DFT results

| Crystal | Symmetry | System | Theory | Remark | Result | expt. |
|---|---|---|---|---|---|---|
| rhombohedral Bi2Te3 | R-3m | - | vdW-DF3-opt2 | - | formation energy -0.21 eV per atom | formation enthalpy = -77.4 kJ/mol (298 K) |
| antifluorite K2Te | - | - | AM05 | - | lattice constant a 8.178 Å | a = 8.15 Å (fluorite, X-ray diffraction) |
| B2 ScRh | - | - | vdW-DF2 | - | lattice constant a 3.294 Å | a = 3.206 Å (experimental lattice constant quoted from earlier work) |
| LaAu | Pnma | - | r2SCANh | - | lattice constant a 7.702 Å; lattice constant b 4.926 Å; lattice constant c 5.835 Å | a = 7.605 Å (single crystal, 295 K, single-crystal X-ray diffraction, on the paper's own axes) |
| rock-salt BaSe | - | - | HSEsol | of the electrons alone, at long wavelengths | refractive index 2.19; birefringence 0.000 | refractive index = 2.23 (at 675 nm) |
| AgTaO3 | #161 | - | DFT (PBE) | - | formation energy -1.98 eV per atom | - |
| Rb2ZrF6 | #164 | - | DFT (PBE) | without LO-TO splitting | highest zone-center phonon frequency 552 cm⁻¹ | - |
| B1 NaF | - | - | HSE06+D3 | of the electrons alone, at long wavelengths | refractive index 1.34; birefringence 0.000 | refractive index = 1.3258 (villiaumite, at 589 nm) |
| cubic AlP | - | on the r2SCAN structure | CAM-B3LYP | - | calculated least direct gap 6.94 eV | smallest direct gap = 3.6 eV (298 K, at zone centre) |
| zinc-blende AlAs | F-43m | - | LAK | - | isotropic shear modulus 47.8 GPa; isotropic Young's modulus 118 GPa; isotropic Poisson's ratio 0.230; elastic constant C11 117 GPa; elastic constant C12 50.2 GPa; elastic constant C13 50.2 GPa | shear modulus = 42.4 GPa, Young's modulus = 116 GPa, Poisson's ratio = 0.27, C11 = 119.3 GPa (zinc blende, 300 K), C12 = 57.2 GPa (zinc blende, 300 K) |
| Mn3Ta2O8 | #88 | - | r2SCAN+rVV10 | - | cohesive energy 6.45 eV per atom | - |
| β-SiC | - | - | PBE+D3 | without LO-TO splitting | highest zone-center phonon frequency 794 cm⁻¹ | highest zone-centre phonon = 797.5 cm⁻¹ (3C (zinc blende), 292 K, FTIR reflectance) |
| B2 CsI | - | - | r2SCAN-L | - | volume 48.3 Å³ per atom | volume = 47.62 Å³/atom (diffraction) |
| NaCeP2Se6 | P21/c | - | AM05 | - | net magnetic moment 0.10 μB per atom | - |
| Rb3Ta2AsS11 | #9 | - | RPBE | it relaxed far from the starting structure | formation energy -0.82 eV per atom | - |
| Na2O | Fm-3m | - | r2SCAN+D4 | - | lattice constant a 5.488 Å | a = 5.56 Å (cF12) |